Computed values

When orthorhombic MoIrCo<sub>5</sub>Al (space group Amm2) (-1% biaxial strain in the (100) plane) is calculated with GAM, the average volume per atom is 12 Å³ per atom. We ran PBEsol on cubic Bi<sub>4</sub>SiSe<sub>8</sub> (space group F-43m) and found that its average volume per atom is 30 Å³ per atom. When CsScS2 (space group P63/mmc) (at 2 GPa) is calculated with PBEsol, the average volume per atom is 24 Å³ per atom. When trigonal SrCaAu<sub>2</sub>Ga<sub>2</sub> (space group P-3m1) (-3% uniaxial strain along [0001]) is calculated with PBEsol, the average volume per atom is 22 Å³ per atom. We ran r2SCAN on rhombohedral TaMoSi<sub>3</sub>C<sub>5</sub> (space group R3m) and found that its average volume per atom is 12 Å³ per atom. When monoclinic Ti<sub>2</sub>Sn<sub>3</sub>S<sub>5</sub>Se<sub>5</sub> (space group Cm) (+1.5% biaxial strain in the (001) plane) is calculated with PET-OMat-S+D3(BJ) (machine-learned potential), the average volume per atom is 23 Å³ per atom. When rhombohedral Pb<sub>3</sub>Hg<sub>2</sub>S<sub>4</sub>Te (space group R3m) (at 6 GPa) is calculated with PET-MAD-S 1.6 (machine-learned potential), the average volume per atom is 24 Å³ per atom. We ran SevenNet-l3i5 (machine-learned potential) on monoclinic HfZr<sub>3</sub>N<sub>4</sub> (space group C2/m) (-0.75% uniaxial strain along [100]) and found that its average volume per atom is 12 Å³ per atom. We ran HSE06 on tetragonal Cs<sub>2</sub>FeF<sub>5</sub> (space group P4/mmm) and found that its average volume per atom is 22 Å³ per atom. We ran HSE06 on Sr2SnO4 (space group P42/ncm) (+0.5% uniaxial strain along [001]) and found that its average volume per atom is 15 Å³ per atom. When tetragonal In<sub>3</sub>P<sub>2</sub>As (space group P-4m2) (P-4m2 order with 44% unlike pairs) is calculated with HSE06, the average volume per atom is 27 Å³ per atom. We ran MS2 on rhombohedral Hf<sub>3</sub>Si<sub>3</sub>N<sub>8</sub> (space group R3) (+4.5% biaxial strain in the (0001) plane) and found that its average volume per atom is 12 Å³ per atom. When trigonal PbGe<sub>14</sub>Si (space group P3m1) is calculated with r2SCAN, the average volume per atom is 24 Å³ per atom. When C8H10N2 (P21/c) at ambient pressure is measured, the volume is 9.35 Å³/atom (295 K, diffraction). When monoclinic C<sub>8</sub>H<sub>10</sub>N<sub>2</sub> (space group P2<sub>1</sub>/c) (at 4 GPa) is calculated with PET-MAD-S 1.6+D3(BJ) (machine-learned potential), the average volume per atom is 7 Å³ per atom. When Cr₂AuN (space group Pmmn, orthorhombic) is calculated with PBEsol (remark: not the ground state; doubtful), the average volume per atom is 11 Å³ per atom. When rhombohedral IrAuF<sub>6</sub> (space group R-3) is calculated with BLYP, the average volume per atom is 16 Å³ per atom.